emplectite (BiCuS2)
functional: hybrid DFT (HSE06)
calculated energy gap: 1.32 eV
experimental value: band gap = 1.65 eV

orthorhombic Ca3OsH6 [Cmc2_1]
functional: DFT (r2SCAN)
total magnetic moment per atom: 0.00 Bohr magnetons per atom

orthorhombic TiMo3BeB [Aem2]
functional: DFT (r2SCAN)
ΔHf: -0.31 eV atom⁻¹

cubic Cu2CdO4 [Fd-3m]
functional: DFT (r2SCAN)
density ρ: 6.40 g cm⁻³
decomposition energy ΔEd (compound minus competing phases): 90 meV atom⁻¹
atomization energy per atom: 3.67 eV atom⁻¹

orthorhombic BeMnAlO4 [Pnma]
functional: r2SCAN+U
ΔHf: -2.75 eV atom⁻¹

Na6(C2)(CN2)2 [C2/m]
functional: DFT (r2SCAN)
volume: 13.6 Å^3/atom

chalcopyrite copper iron sulfide
functional: r2SCANh
volume: 18.2 Å^3/atom
experimental value: volume = 18.22 Å³/atom (diffraction)

cubic strontium monochloride (SrCl) [Fm-3m]
functional: DFT (PBE)
total magnetic moment per atom: 0.00 Bohr magnetons per atom

cubic HeNiF3 [Fm-3m]
functional: r2SCAN+U
volume: 10.5 Å^3/atom

trigonal Cs2NbVBr6 [P-3m1]
functional: r2SCAN+U+rVV10
maximum local moment m_max: 2.48 Bohr magnetons
μ_0M_s: 0.00 T

monoclinic RbFeTi3O8 [Cm]
functional: r2SCAN+U
volume: 11.9 Å^3/atom

monoclinic Th5Si2C [C2/c]
functional: DFT (r2SCAN)
volume: 25.4 Å^3/atom